Simulation summary

At the DFT (PBEsol) level, calcium zirconium titanium oxide (Ca2ZrTiO6) (Fm-3m, No. 225) shows a calculated E_gap of 2.5 eV. According to DFT (PBEsol), ScAlO3 (R3c) has a volume per atom of 10 Å3/atom. In the lab, ScAlO3 (Pnma) shows a volume of 9.30 Å³/atom (293 K, diffraction).